Simulation summary

Crystal; Space group; Case; Theory; Remark; Result; measured
K3LuV2O8; P-3m1; -; r2SCAN+rVV10; -; calculated Eg 3.79 eV; -
BaFe4Ge4; P4/mmm; -; r2SCAN meta-GGA; -; "largest atomic magnetic moment 2.66 Bohr magnetons; spontaneous magnetization 0.00 T; unsigned degree of spin polarisation at EF 0.0 %; ferromagnetic stabilization energy relative to the lowest competing magnetic order -42 meV per magnetic atom"; -
Sr2La4Ni3O11; Immm, No. 71; -; r2SCAN+U; -; "volumetric mass density 6.56 g/cm3; decomposition energy (negative if stable) 35 meV/atom"; -
Mn3FeSi; P213; -; r2SCAN meta-GGA; the magnetic order is undecided; "largest atomic magnetic moment 3.50 Bohr magnetons; spontaneous magnetization 0.00 T; unsigned degree of spin polarisation at EF 0.0 %; ferromagnetic stabilization energy relative to the lowest competing magnetic order -72 meV per magnetic atom"; -
SrSi2S5; I-42d; -; r2SCAN meta-GGA; -; "volumetric mass density 2.65 g/cm3; cohesive energy per atom 4.47 eV atom⁻¹"; -
CdTi2SnO6; R-3, No. 148; -; r2SCAN meta-GGA; -; "volumetric mass density 4.96 g/cm3; decomposition energy (negative if stable) 14 meV/atom; cohesive energy per atom 5.62 eV atom⁻¹"; -
FeCoPt2; R-3m, No. 166; -; r2SCAN+rVV10; -; magnetic moment 1.40 μ_B/atom; -
SrZnSi2O6; I4/m, No. 87; -; DFT (PBE); -; volume 13.2 Å³ per atom; -
Ti3P; I-4, No. 82; -; r2SCAN meta-GGA; -; "volumetric mass density 4.72 g/cm3; cohesive energy per atom 5.26 eV atom⁻¹; DOS at EF 0.619 per eV per atom"; Ti3P (P42/n): density = 4.64 g/cm³ (X-ray)
LiScS2; P2/m, No. 10; -; r2SCAN meta-GGA; -; formation energy per atom -2.01 eV atom⁻¹; -
LiCoSO3F3; P-1, No. 2; -; r2SCAN+U; -; "volumetric mass density 2.66 g/cm3; decomposition energy (negative if stable) 67 meV/atom"; -
MnFe3Al2; C2/m; -; r2SCAN meta-GGA; -; volume 12.7 Å³ per atom; -
NiCuHg4; P4/mmm, No. 123; -; r2SCAN meta-GGA; -; "modulus of rigidity (G) 30 GPa; elastic modulus 79 GPa"; -
La2UN2; P-3m1, No. 164; -; HSE06 hybrid DFT; -; formation energy per atom -1.20 eV atom⁻¹; -
K3Co4O8; P4mm, No. 99; -; r2SCAN+U; -; "largest atomic magnetic moment 2.63 Bohr magnetons; spontaneous magnetization 0.01 T; unsigned degree of spin polarisation at EF 31 %"; -
Eu2ZnH4Br2; C2, No. 5; -; r2SCAN meta-GGA; -; "volumetric mass density 5.56 g/cm3; decomposition energy (negative if stable) 40 meV/atom; cohesive energy per atom 2.99 eV atom⁻¹"; -
dimagnesium iron hexahydride (Mg2FeH6); Fm-3m, No. 225; -; DFT (PBE); -; "volumetric mass density 2.79 g/cm3; decomposition energy (negative if stable) -118 meV/atom; cohesive energy per atom 2.69 eV atom⁻¹"; density = 2.72 g/cm³
Na2Nb3B12; C2/m, No. 12; -; DFT (PBE); -; bulk modulus 159 GPa; -
potassium yttrium carbonate (KY(CO3)2); C2/c, No. 15; -; r2SCAN meta-GGA; -; magnetic moment 0.00 μ_B/atom; -
NbP2; C2/m; -; derived from the RPA on formation and cohesion (on PBEsol's orbitals); -; formation energy per phosphorus atom in the random phase approximation -1.15 eV; -
NpRh2Al; I4/mmm, No. 139; -; r2SCAN meta-GGA; -; "volumetric mass density 11.37 g/cm3; decomposition energy (negative if stable) 144 meV/atom; cohesive energy per atom 5.45 eV atom⁻¹; DOS at EF 0.56 per eV per atom"; -
SrAg3Al2; P6/mmm; -; r2SCAN meta-GGA; -; formation energy per atom -0.23 eV atom⁻¹; -
ZnAlPSe; Pmc21; -; r2SCAN meta-GGA; -; formation energy per atom -0.75 eV atom⁻¹; -
RbGeSi2As3; Cmc21, No. 36; -; r2SCAN meta-GGA; -; "volumetric mass density 3.87 g/cm3; cohesive energy per atom 3.51 eV atom⁻¹"; -
Pb2YbF6; P-62m, No. 189; -; r2SCAN meta-GGA; -; volume 14.4 Å³ per atom; -
silver monoiodide (AgI); F-43m, No. 216; -; r2SCAN+D4; -; "volumetric mass density 5.58 g/cm3; decomposition energy (negative if stable) 10 meV/atom"; density = 5.67 g/cm³ (sphalerite)
BeCoSiO4; I-4, No. 82; -; r2SCAN+U; -; volumetric mass density 3.64 g/cm3; -
CoRuBr6; C2, No. 5; -; r2SCAN+U; the magnetic order is undecided; magnetic moment 0.12 μ_B/atom; -
KInSe2; R-3m, No. 166; start: r²SCAN; GW (G0W0 from r2SCAN); -; calculated Eg 2.36 eV; KInSe2 (C2/c): band gap = 2.71 eV (film, UV/visible spectroscopy)
Mn2Nb2O9; C2/m, No. 12; -; derived from a Pourbaix diagram (r2SCAN+U, with tabulated energies of ions and oxides); -; worst-case Pourbaix instability ΔG_pbx normalised per manganese atom (pH = 0, E = 1.23 to 1.8 V) 1.02 eV; -
Nd3Pd3Bi4; P-4m2, No. 115; -; r2SCAN meta-GGA; -; "modulus of rigidity (G) 25 GPa; elastic modulus 66 GPa"; -
Hf2Pd2In; P42/mnm, No. 136; -; DFT (PBE); -; volume 19.3 Å³ per atom; -